Computed values

Task: estimate the hybrid DFT (HSE06) result for an arsenic-on-oxygen substitution (AsO) in tetragonal Hf₂N₂O (space group I4/mmm) (1 in 5).
Answer: computed widest DOS gap near the Fermi level E_F 1.008 eV, computed ε(lowest unoccupied) − ε(highest occupied) 0.787 eV, total spin magnetic moment of the cell 1 μB and maximum spin magnetic moment on a single atom 0.357 μB

Q: What does DFT (LDA) give for I substituting for Te (site 3 of 7) in HgZn7SeTe7 (space group Pm) (1 in 14)?
A: The computed widest DOS gap near the Fermi level E_F is 0.619 eV and the computed ε(lowest unoccupied) − ε(highest occupied) is 0.000 eV.

Q: What does revTPSS give for trigonal ordered SnS₁.₂Se₀.₈ (space group P3m1)?
A: The computed widest DOS gap near the Fermi level E_F is 0.747 eV and the computed ε(lowest unoccupied) − ε(highest occupied) is 0.747 eV.
In the lab, SnS1.2Se0.8 (alloy, P-3m1) shows a band gap of 1.71 eV (300 K, piezoreflectance).

Task: estimate the hybrid DFT (HSE06) result for a titanium-on-aluminum substitution (TiAl) in tetragonal ordered Ga₀.₅Al₀.₅Sb (space group I4̄2d) (1 in 10).
Answer: computed widest DOS gap near the Fermi level E_F 1.258 eV, computed ε(lowest unoccupied) − ε(highest occupied) 1.258 eV, total spin magnetic moment of the cell 1 μB and maximum spin magnetic moment on a single atom 1.005 μB

Q: What does HISS give for a thallium-on-cesium substitution (TlCs) in trigonal Cs₂CoS₂F (space group P3̄m1) (1 in 8)?
A: The computed widest DOS gap near the Fermi level E_F is 2.290 eV and the computed ε(lowest unoccupied) − ε(highest occupied) is 2.290 eV.

Q: What does hybrid DFT (HSE06) give for monoclinic Al₂V₂O₇ (space group C2/c) (remark: doubtful)?
A: The computed widest DOS gap near the Fermi level E_F is 2.377 eV.

Q: What does sX-LDA give for a tin-on-selenium substitution (SnSe) in zinc-blende ZnSe (1 in 16) (remark: doubtful)?
A: The computed widest DOS gap near the Fermi level E_F is 0.696 eV.
Experimentally, undoped ZnSe (zincblende, F-43m) has a band gap of 2.82 eV (0 K).

Task: estimate the rVV10 result for a chlorine-on-oxygen substitution (ClO) in monoclinic AgNCO (space group P2₁/m) (1 in 8) (remark: doubtful: the cell isn't fully relaxed).
Answer: computed widest DOS gap near the Fermi level E_F 1.952 eV and computed ε(lowest unoccupied) − ε(highest occupied) 0.000 eV

Task: estimate the DFT (r2SCAN) result for a cadmium-on-scandium substitution (CdSc) in monoclinic scandium orthoniobate (ScNbO₄) (space group C2/m) (1 in 6).
Answer: computed widest DOS gap near the Fermi level E_F 3.448 eV and computed ε(lowest unoccupied) − ε(highest occupied) 0.207 eV
Experiment gives ScNbO4 (P2/c) an optical gap of 4.8 eV (from a fit with excitons, not a Tauc plot, at room temperature, by diffuse reflectance, on a powder).

Q: What does Hartree-Fock give for monoclinic ordered Cd₀.₆Zn₀.₄S₀.₄Te₀.₆ (space group Cm)?
A: The computed widest DOS gap near the Fermi level E_F is 6.516 eV and the computed ε(lowest unoccupied) − ε(highest occupied) is 6.516 eV.

Task: estimate the hybrid DFT (HSE06) result for orthorhombic Cd₂HgSeTe₂ (space group Cmc2₁).
Answer: computed widest DOS gap near the Fermi level E_F 0.960 eV and computed ε(lowest unoccupied) − ε(highest occupied) 0.960 eV

Q: What does OFR2 give for Mg2Cd2Se3Te (space group C2)?
A: The computed widest DOS gap near the Fermi level E_F is 1.620 eV and the computed ε(lowest unoccupied) − ε(highest occupied) is 1.620 eV.

Task: estimate the BLYP result for Cl substituting for O (next to 1 Ca and 2 Sn) in K2CaSnO4 (space group P2/m) (1 in 16).
Answer: computed widest DOS gap near the Fermi level E_F 1.781 eV and computed ε(lowest unoccupied) − ε(highest occupied) 0.000 eV

Task: estimate the PBE0-1/3 result for rhombohedral Ba₃P₂O₈ (space group R3̄m).
Answer: computed widest DOS gap near the Fermi level E_F 8.581 eV and computed ε(lowest unoccupied) − ε(highest occupied) 8.581 eV

Task: estimate the hybrid DFT (HSE06) result for orthorhombic SrCaMgPAs (space group Cmc2₁).
Answer: computed widest DOS gap near the Fermi level E_F 1.855 eV and computed ε(lowest unoccupied) − ε(highest occupied) 1.855 eV

Task: estimate the DFT (PBEsol) result for a cadmium-on-magnesium substitution (CdMg) in tetragonal MgGa₂Te₄ (space group I4̄) (1 in 5).
Answer: computed widest DOS gap near the Fermi level E_F 1.284 eV and computed ε(lowest unoccupied) − ε(highest occupied) 1.284 eV

Task: estimate the DFT (r2SCAN) result for Te substituting for Br in Ac2PH2Br (space group P-3m1) (1 in 4).
Answer: computed widest DOS gap near the Fermi level E_F 1.998 eV and computed ε(lowest unoccupied) − ε(highest occupied) 0.000 eV

Task: estimate the r2SCAN+D3(BJ) result for a neutral vacancy on the oxygen sublattice (VO) in rhombohedral Ba₄PtO₆ (space group R3̄c) (44-atom cell).
Answer: computed widest DOS gap near the Fermi level E_F 2.137 eV and computed ε(lowest unoccupied) − ε(highest occupied) 2.137 eV

Q: What does revPBE0 give for cubic cesium manganese trichloride?
A: The computed widest DOS gap near the Fermi level E_F is 6.279 eV, the computed ε(lowest unoccupied) − ε(highest occupied) is 6.279 eV and the maximum spin magnetic moment on a single atom is 4.506 μB.

Task: estimate the hybrid DFT (HSE06) result for Cu2InGaO4 (space group Imm2).
Answer: computed widest DOS gap near the Fermi level E_F 1.923 eV and computed ε(lowest unoccupied) − ε(highest occupied) 1.923 eV

Q: What does CAM-B3LYP give for Hg substituting for Zn (site 1 of 2) in Mg3CdZn2O6 (space group Pmm2) (1 in 8)?
A: The computed widest DOS gap near the Fermi level E_F is 5.443 eV and the computed ε(lowest unoccupied) − ε(highest occupied) is 5.443 eV.

Task: estimate the CAM-B3LYP result for an indium-on-vanadium substitution (In_V) in monoclinic SrVSi₂O₇ (space group P2₁/m) (1 in 4).
Answer: computed widest DOS gap near the Fermi level E_F 3.956 eV, computed ε(lowest unoccupied) − ε(highest occupied) 3.329 eV, total spin magnetic moment of the cell 2 μB and maximum spin magnetic moment on a single atom 0.838 μB

Task: estimate the hybrid DFT (HSE06) result for a neutral vacancy on the rubidium sublattice (VRb) in tetragonal RbScF₂Cl₂ (space group P4/mmm) (24-atom cell).
Answer: computed widest DOS gap near the Fermi level E_F 5.687 eV, computed ε(lowest unoccupied) − ε(highest occupied) 0.000 eV, total spin magnetic moment of the cell 1 μB and maximum spin magnetic moment on a single atom 0.098 μB

Q: What does DFT (PBEsol) give for a chlorine-on-fluorine substitution (ClF) in tetragonal yttrium selenide fluoride (YSeF) (space group P4/nmm) (1 in 16)?
A: The computed widest DOS gap near the Fermi level E_F is 0.812 eV and the computed ε(lowest unoccupied) − ε(highest occupied) is 0.812 eV.

Task: estimate the SCAN+rVV10 result for tetragonal potassium tetrafluorobromate(III) (KBrF₄) (space group I4/mcm).
Answer: computed widest DOS gap near the Fermi level E_F 3.860 eV and computed ε(lowest unoccupied) − ε(highest occupied) 3.860 eV

Task: estimate the HSE06+D3(BJ) result for a neutral S vacancy (site 4 of 8) in HfSn3S8 (space group Pm) (24-atom cell).
Answer: computed widest DOS gap near the Fermi level E_F 0.258 eV and computed ε(lowest unoccupied) − ε(highest occupied) 0.148 eV

Task: estimate the B3PW91 result for a neutral Sb vacancy in CoSb2O6 (space group P-31m) (27-atom cell) (remark: not the ground state).
Answer: computed widest DOS gap near the Fermi level E_F 0.944 eV, computed ε(lowest unoccupied) − ε(highest occupied) 0.000 eV, total spin magnetic moment of the cell 10 μB and maximum spin magnetic moment on a single atom 2.641 μB
As measured, undoped CoSb2O6 (P42/mnm) has an optical gap of 1.82 eV (powder, UV-visible spectroscopy).

Q: What does HISS give for a sulfur-on-bromine substitution (SBr) in monoclinic BaH₂O₇Br₂ (space group C2/c) (1 in 4)?
A: The computed widest DOS gap near the Fermi level E_F is 3.921 eV, the computed ε(lowest unoccupied) − ε(highest occupied) is 3.921 eV, the total spin magnetic moment of the cell is 1 μB and the maximum spin magnetic moment on a single atom is 0.140 μB.

Task: estimate the hybrid DFT (HSE06) result for Se substituting for Te in Zn4S3Te (space group Amm2) (1 in 4).
Answer: computed widest DOS gap near the Fermi level E_F 1.994 eV and computed ε(lowest unoccupied) − ε(highest occupied) 1.994 eV

Q: What does hybrid DFT (HSE06) give for a selenium-on-arsenic substitution (SeAs) (site 1 of 3) in rhombohedral GaAl₆As₇ (space group R3) (1 in 28)?
A: The computed widest DOS gap near the Fermi level E_F is 2.023 eV and the computed ε(lowest unoccupied) − ε(highest occupied) is 0.000 eV.

Q: What does hybrid DFT (HSE06) give for neutral antisite mercury on the tellurium sublattice (HgTe) (next to 3 Cd and 1 Zn) in rhombohedral Cd₄HgZnTe₆ (space group R3) (24-atom cell)?
A: The computed widest DOS gap near the Fermi level E_F is 0.660 eV and the computed ε(lowest unoccupied) − ε(highest occupied) is 0.660 eV.

Task: estimate the DD-RSH-CAM result for a lanthanum-on-scandium substitution (LaSc) in 3R-ScCuO₂ (1 in 13).
Answer: computed widest DOS gap near the Fermi level E_F 4.558 eV and computed ε(lowest unoccupied) − ε(highest occupied) 4.558 eV
As measured, undoped ScCuO2 (3-layer polytype, R-3m) has an optical gap of 3.88 eV (powder, UV-vis absorption spectra).